First-principles data

Calculations on trigonal Na2CoNiO4 in No. 164 ((0001) in-plane biaxial strain of -1.6%) with CHGNet 0.3.0 (machine-learned potential) yield a volume of 10.3 Å³ per atom.

With r2SCAN, we obtain for cubic TiFe in No. 221 ((001) in-plane biaxial strain of +1.2%) a volume of 12.9 Å³ per atom. As measured, unstrained TiFe (Pm-3m) has a volume of 13.18 Å³/atom (diffraction).

Calculations on orthorhombic TiGeSi in No. 43 with MACE-MPA-0 (machine-learned potential) yield a volume of 15.0 Å³ per atom.

With LDA, we obtain for alpha-KHF2 a volume of 12.2 Å³ per atom. In the lab, it shows a volume of 13.68 Å³/atom (diffraction).

With PET-OMat-S (machine-learned potential), we obtain for La2Mg17 in R-3m a volume of 24.8 Å³ per atom. As measured, La2Mg17 (P63/mmc) has a volume of 25.05 Å³/atom (diffraction).

With PBEsol, we obtain for tetragonal TaNbSe5 in No. 107 (at 8 gigapascals) a volume of 24.4 Å³ per atom.

With CHGNet 0.3.0 (machine-learned potential), we obtain for rhombohedral SnCdZn4O6 in No. 146 a volume of 13.9 Å³ per atom.

Calculations on trigonal Sn5SiGe6 in No. 157 with GFN1-xTB (tight binding) yield a volume of 27.2 Å³ per atom.

With PBE, we obtain for cubic SrSnO3 in No. 221 a volume of 13.9 Å³ per atom. As measured, SrSnO3 (Pnma) has a volume of 13.13 Å³/atom (diffraction).

With revPBE+D3(BJ), we obtain for orthorhombic CdHgSeTe in No. 25 ((001) in-plane biaxial strain of -2%) a volume of 31.3 Å³ per atom.

With PBEsol, we obtain for hexagonal Sr2Pd5Cd5 in No. 187 a volume of 20.8 Å³ per atom.

Calculations on Ag3Cu3Al2 in R-3m (-3.6% biaxial strain in the (0001) plane) with EAM (force field) yield a volume of 14.8 Å³ per atom.

With PET-OMat-S (machine-learned potential), we obtain for hexagonal MgCuO2 in No. 187 ((0001) in-plane biaxial strain of -1%) a volume of 11.0 Å³ per atom.

With PBE, we obtain for rhombohedral PbSc2NbO6 in No. 155 a volume of 13.3 Å³ per atom.

Calculations on tetragonal PbAl2ZrO6 in No. 123 with r2SCAN yield a volume of 10.2 Å³ per atom.

With PBE+U, we obtain for trigonal K2Ni2Si2O7 in No. 162 a volume of 11.6 Å³ per atom.